DFT results

At the N12 level, Cu3GeN (Pm-3m) shows an E_f of 0.40 eV per atom.
At the DFT-PBEsol level, CaAg2Te2 (P-3m1) shows an atomic volume of 26.3 Å³ per atom.
According to DFT-PBEsol, MoHf2Si6 (C222) has an E_f of -0.58 eV per atom.
At the MACE-MPA-0 (machine-learned potential) level, HgZn4SSe4 (R3m) (+1% biaxial strain in the (10-10) plane, other dimensions held) shows a softest optical mode frequency at q = 0 (negative if unstable) of 24.12 cm^-1.
According to DFT-r2SCAN, ScAl2N3 (Imm2) has a calculated energy band gap of 3.01 eV.
At the PET-OMAD-S (machine-learned potential) level, ordered Sc0.5In0.5N (Pmmn) shows an atomic volume of 11.8 Å³ per atom.
According to DFT (LDA), LaBa3 (I4/mmm) has an atomic volume of 45.0 Å³ per atom.
According to SevenNet-0 (machine-learned potential), InAlRbCsO4 (P2/m) has a G_VRH of 31.88 GPa, a polycrystalline Young's modulus (Hill) of 85.79 GPa, a Poisson's ratio (Voigt–Reuss–Hill average) of 0.345, a polycrystalline longitudinal sound velocity of 4.865 km/s, an aggregate shear-wave velocity VS of 2.365 km/s and a θD from the mean sound velocity of 317.7 K.
According to DFT-HSE06, Zr4N3O (Cmmm) (remark: without LO-TO splitting) has a highest phonon wavenumber at q = 0 (without LO–TO splitting) of 636 cm^-1.
According to SevenNet-l3i5 (machine-learned potential), ZnAlCu2Mg8 (P422) (-0.5% [001] uniaxial strain) (remark: without LO-TO splitting) has a highest phonon wavenumber at q = 0 (without LO–TO splitting) of 294 cm^-1.
According to DFT-PBEsol, GaN ((10-10) biaxial strain, ε = +1%) has a softest optical mode frequency at q = 0 (negative if unstable) of 136.0 cm^-1, a mean clamped-ion dielectric constant of 5.992 and an isotropically averaged refractive index n(λ → ∞) of 2.448. Measurements on unstrained GaN (P63mc) find a refractive index of 2.33. Measurements on unstrained GaN (wurtzite, P63mc) find an electronic permittivity of 5.35 (high-frequency).
According to PBEsol+SOC, RhHf2Mg (P4mm) (under 6 GPa pressure) has a near-Fermi-level density of states (DOS, window half-width ≈ 0.2 eV) of 0.445 states/eV per atom.
At the DFT-PBEsol level, Mo2PbBaO8 (I-4) shows a bulk elastic modulus of 68 GPa.
According to DFT-PBEsol, AuAs3O8 (C2/m) has an E_f of -0.93 eV per atom.
According to SevenNet-l3i5 (machine-learned potential), K3Br2Cl (Cmcm) has an atomic volume of 36.6 Å³ per atom.
According to HSE03, Ba2Rh2Zn (Immm) has a calculated energy band gap of 0.00 eV.
At the PBEsol+DMFT level, NiPSe3 (C2/m) ((001) biaxial strain, ε = +1.2%) (remark: not the ground state) shows a calculated energy band gap of 1.62 eV. When unstrained NiPSe3 (C2/m) is measured, the optical gap is 1.2 eV.
At the DFT-HSE06 level, GaAlO2 (R-3m) (+2.4% uniaxial strain along [1-100]) shows a strain-induced change in total energy of 5.967 meV atom⁻¹ and a uniaxial stress (+ tensile, − compressive) of 7.613 GPa.
At the PET-MAD-S 1.6 (machine-learned potential) level, PbCs2F6 (P-3m1) shows an E_f of -2.68 eV per atom.
At the MACE-MPA-0 (machine-learned potential) level, RhMnTiSi (F-43m) shows a G_VRH of 118.8 GPa, a polycrystalline Young's modulus (Hill) of 300.6 GPa, a C11 of 369.8 GPa, a C12 of 135.9 GPa, a C44 of 120.0 GPa and a Poisson's ratio (Voigt–Reuss–Hill average) of 0.266.
According to DFT-HSE06, ScYSi2 (Amm2) (lattice parameters set to YScGe2 values) (remark: without LO-TO splitting) has a highest phonon wavenumber at q = 0 (without LO–TO splitting) of 331 cm^-1.
At the rev-vdW-DF2 level, Rb2KTlI4 (P2/m) (remark: doubtful) shows a hole effective mass mh* harmonically averaged over directions of 1.527 m_0.
According to DFT-PBEsol, In7Au4Sb (P-43m) has a polycrystalline longitudinal sound velocity of 3.084 km/s, an aggregate shear-wave velocity VS of 1.346 km/s and a θD from the mean sound velocity of 157.5 K.
According to DFT (LDA), Pb2SrCs2Se2S2 (C2/m) has an atomic volume of 31.8 Å³ per atom.
At the DFT (LDA) level, rhombohedral FeLaO3 (R-3c) (-3% [0001] uniaxial strain, lateral dimensions fixed) shows a near-Fermi-level density of states (DOS, window half-width ≈ 0.2 eV) of 0.508 states/eV per atom, a spin polarisation in the vicinity of the Fermi level of -45.85 % and a maximum spin magnetic moment on a single atom of 3.352 μ_B. Measurements on unstrained FeLaO3 (Pnma) find an ordered moment of 4.6 μB (for Fe).
At the DFT-r2SCAN level, Ti2SnPb3O9 (P4mm) shows a hole effective mass mh* harmonically averaged over directions of 0.629 m_0.
At the DFT (LDA) level, SnCs2F3Br (I4mm) shows a hole effective mass mh* harmonically averaged over directions of 1.124 m_0.
At the DFT-HSE06 level, Bi3Pt2Fe2Zr4Sb (C2) shows an average Pt-site bond length (8 nearest neighbors) of 2.775 Å.
According to B1WC, CdB2GeO6 (R-3) has a calculated direct band gap of 5.490 eV.
At the DFT (LDA) level, Zn3S2Te (I-4m2) shows an electron effective mass of 0.14 m_0.
According to r2SCAN+rVV10, NiTaO4 (F222) (on the lattice of FeTaO4) has a near-Fermi-level density of states (DOS, window half-width ≈ 0.4 eV) of 0.370 states/eV per atom and a maximum spin magnetic moment on a single atom of 1.154 μ_B.
At the HSE12s level, rutile PbO2 shows an atomic volume of 13.5 Å³ per atom. In the lab, it shows a volume of 13.87 Å³/atom (diffraction).